We ran r²SCAN+U on CoFeAlO4 (space group P41, tetragonal) and found that its K0 is 206 GPa.
When IrPd5Al6 (space group Immm) is calculated with DFT (r2SCAN), the K0 is 181 GPa.
We ran DFT (r2SCAN) on Ta2Nb3Ru (space group Cmmm, orthorhombic) and found that its K0 is 211 GPa.
We ran r²SCAN+rVV10 on C4H14CoN2O6P2 (space group C2/c) and found that its K0 is 23 GPa.
When Tl2O3 (Ia-3) is measured, the bulk modulus is 156 GPa (cubic bixbyite-type, 300 K, high-pressure angle-dispersive powder XRD). When Tl2O3 (space group Ia-3) is calculated with DFT (r2SCAN), the K0 is 129 GPa.
We ran r²SCAN+U on BiVO3F (space group P21/c, monoclinic) and found that its K0 is 64 GPa.
When Pr2Zn17 (space group R-3m, rhombohedral) is calculated with DFT (r2SCAN), the K0 is 91 GPa.
We ran DFT (r2SCAN) on La8CoPt2 (space group C2/m, monoclinic) and found that its K0 is 29 GPa.
When Zn3MnS4 (space group P3m1) is calculated with DFT (r2SCAN), the K0 is 73 GPa.
When Hf3IrCu2Al3 (space group P-62m, hexagonal) is calculated with DFT (r2SCAN), the K0 is 153 GPa.
When Ti4CrC5 (space group R-3m, rhombohedral) is calculated with DFT (r2SCAN), the K0 is 262 GPa.
We ran r²SCAN+rVV10 on BaMnSbF (space group P4/nmm) and found that its K0 is 48 GPa.
We ran DFT (r2SCAN) on BaNd2ZnS5 (space group I4/mcm, tetragonal) and found that its K0 is 67 GPa.
When CaFe3Al9 (space group C2/m, monoclinic) is calculated with DFT (r2SCAN), the K0 is 102 GPa.
We ran r²SCAN+U on CoFe3Sb2(PO4)6 (space group R3, rhombohedral) and found that its K0 is 56 GPa.
We ran DFT (r2SCAN) on ZrAgB (space group Cmcm, orthorhombic) and found that its K0 is 157 GPa.